vdW-DF2 predicts that B1 yttrium mononitride has a lattice constant a of 4.983 Å. Measurements on it find a = 4.894 Å (B1).
HSE06+D3 gives delta-yttrium(III) sulfide (#11) a lattice constant a of 10.065 Å, a lattice constant b of 3.966 Å, a lattice constant c of 17.326 Å and a cell angle β of 98.68 degrees.
HSE06+D3 gives α-selenium(IV) oxide a lattice constant a of 8.286 Å and a lattice constant c of 5.028 Å. As measured, SeO2 (P42/mbc) has a = 8.353, c = 5.051 Å (tetragonal).
LAK predicts that BiCu3S3 (#19) has a lattice constant a of 6.945 Å, a lattice constant b of 8.055 Å and a lattice constant c of 10.512 Å. In the lab, BiCu3S3 (P212121) shows a = 6.706 Å (300 K, powder XRD, on the paper's own axes).
revTPSS gives CsCl-type cesium bromide a lattice constant a of 4.329 Å. When it is measured, a = 4.286 Å (CsCl type, 298 K).
r2SCAN+D3 predicts that LiAlSi2O6 (#15) has a lattice constant a of 9.459 Å, a lattice constant b of 8.355 Å, a lattice constant c of 5.205 Å and a cell angle β of 110.37 degrees. As measured, it has a = 5.22, b = 8.395, c = 9.099 Å (monoclinic pyroxene (alpha-spodumene), single crystal, 294 K, I2/a setting, single-crystal X-ray diffraction, on the paper's own axes).
PBEsol predicts that pyrite-type OsS2 (Pa-3) has a lattice constant a of 5.603 Å. Experimentally, it has a = 5.62 Å (pyrite type).
optB86b-vdW predicts that Ca3Al2Si3O12 (Ia-3d) has a lattice constant a of 11.881 Å. Experiment gives it a = 11.85 Å (garnet, synthetic, anhydrous).